First-principles data

hydrophilite (calcium dichloride) | hybrid DFT (HSE06) | computed direct gap E_g,dir 6.957 eV [measured: band gap = 10.5 eV (single crystal, XPS and quantum yield)]
bismuth thiobromide (BiSBr) in P21/m, ε_biax = +1.6% in the (100) plane | DD-r2SCANH | computed direct gap E_g,dir 2.936 eV [measured: BiSBr (Pnma): smallest direct gap = 2.03 eV (film, photothermal deflection spectroscopy)]
Fr2BaSrF6 in Fm-3m, (111) in-plane biaxial strain of +2%, no out-of-plane cell relaxation | DFT (PBEsol) | computed direct gap E_g,dir 5.398 eV
Hf2ZrS3Se3 in P3m1 | SG4 | computed direct gap E_g,dir 0.884 eV